Calculated properties

Formula & Symmetry & Case & Method & Remark & Result & measured \\
\hline
cubic SrH$_2$ & Fm$\bar{3}$m & (110) slab, 10.4 Å thick & HSE06@PBE & - & electron affinity 1.48 eV & - \\
wurtzite LiBr & P6$_3$mc & (10$\bar{1}$0) slab, 7.2 Å thick & DFT (PBEsol) & - & mean distance to the nearest neighbour 2.444 Å; distance between the film's outermost nuclei 5.074 Å; shortest distance between two atoms 2.412 Å & - \\
trigonal ZrWC & P3m1 & (11$\bar{2}$0) slab, 4.7 Å thick & DFT (PBEsol) & - & mean distance to the nearest neighbour 2.090 Å; distance between the film's outermost nuclei 3.243 Å; shortest distance between two atoms 2.007 Å & - \\
MnP-type PdSi & Pnma & (010) surface, 13.8 Å film & r2SCAN meta-GGA & - & work function 4.71 eV & - \\
orthorhombic FeNiB$_2$ & Pmn2$_1$ & (010) slab, 5.1 Å thick & DFT (PBEsol) & doubtful & density of states within about 0.2 eV of the Fermi level 0.804 states/eV per atom & - \\
monoclinic Na$_2$LiN$_3$C$_3$O$_3$ & Cm & - & DFT (PBE) & doubtful: the cell and its end members may not have kept one structure & energy of mixing from NaNCO and LiNCO in the R3m structure 3.542 meV/atom & - \\
Al$_2$Cu & - & (001) thin film, around 13 Å thick, {111} surface in the parent cubic setting, substitutional Ni on the outermost Cu sites & DFT-LDA & - & density of states within about 0.2 eV of the Fermi level 0.432 states/eV per atom & - \\
orthorhombic Li$_2$Mg$_2$BiAs & Pmm2 & - & DFT (PBEsol) & - & lattice constant a 4.052 Å; lattice constant b 12.54 Å; lattice constant c 7.048 Å & - \\
cubic TiNbCo$_4$ & F$\bar{4}$3m & neutral Ti vacancy, 24 atoms/cell & DFT (PBEsol) & - & density of states within about 0.4 eV of the Fermi level 1.419 states/eV per atom & - \\
SrCu2Ge2 & I4/mmm & (100) surface, 4.2 Å film & optB88-vdW & doubtful: it includes the strain energy of another functional's geometry & surface energy 1.01 J/m² & - \\
monoclinic Ga$_2$O$_3$ & - & (100) slab, 11.9 Å thick & vdW-DF2 & doubtful: it includes the strain energy of another functional's geometry & surface energy 0.48 J/m² & - \\
trigonal Sn$_2$PtS$_6$ & P$\bar{3}$m1 & As atom occupying a S lattice site (site 1 of 3), 1 out of 24 & SevenNet-l3i5+D3(BJ) (machine-learned potential) & - & substitution energy 0.31 eV & - \\
monoclinic HfSnSe$_2$Te$_2$ & P2/m & 2D slab, 2 layers thick & DFT (PBE) & doubtful: the k-mesh, or the interpolation on it, may be too coarse & density of states within about 0.2 eV of the Fermi level 0.338 states/eV per atom & - \\
Sn3SiGe2C6 & Cm & - & DFT (PBE) & - & mean distance from Si to its 4 nearest neighbours 1.956 Å; mean distance from Ge to its 4 nearest neighbours 2.065 Å & - \\
rhombohedral PbSnSSe & R3m & - & DFT (PBEsol) & - & volume 26.0 Å³ per atom & - \\
β′-AuZn & - & (110) slab, 11.2 Å thick & MACE-MPA-0 (machine-learned potential) & - & surface energy 0.64 J/m² & - \\
Ag & - & (111) thin film, about 9 Å thick, with iron in place of the outermost silver & DFT (PBEsol) & - & work function 4.44 eV & - \\
hexagonal InGaSe$_2$ & P$\bar{6}$m2 & Zn atom occupying an In lattice site, 1 out of 8 & revPBE+D3(BJ) & doubtful: the moment doesn't fit the electron count, so bands are partly filled on this k-mesh & computed widest gap near the Fermi level 0.249 eV; computed gap between filled and empty levels 0.000 eV & - \\
InGaAs2 & R3m & neutral In-on-Ga antisite (site 1 of 2), 32-atom cell, from the pure elements & DFT (PBE) & - & formation energy 0.18 eV & - \\
trigonal Ge$_2$Si & P3m1 & neutral antisite Ge on the Si sublattice (site 1 of 2), supercell size: 24 atoms, chemical potential limit: Ge-rich & DFT (PBEsol) & doubtful: it includes the strain energy of another functional's geometry & formation energy 0.01 eV & - \\
hexagonal Re$_2$N & P6$_3$/mmc & - & DFT (PBEsol) & - & lattice constant a 2.831 Å; lattice constant c 9.802 Å & a = 2.844, c = 9.796 Å \\
rhombohedral Y$_2$InGaO$_6$ & R3 & - & MACE-MPA-0+D3(BJ) (machine-learned potential) & - & transverse speed of sound in a polycrystal 3.196 km/s; elastic Debye temperature 453.5 K & - \\
InGaAl2O6 & P-3m1 & (10-10) surface, 11.0 Å film & DFT (PBE) & - & electron affinity 4.20 eV & - \\
tetragonal LaBiScAlO$_6$ & I$\bar{4}$ & - & DFT (PBEsol) & - & mean electron effective mass 0.37 electron masses & - \\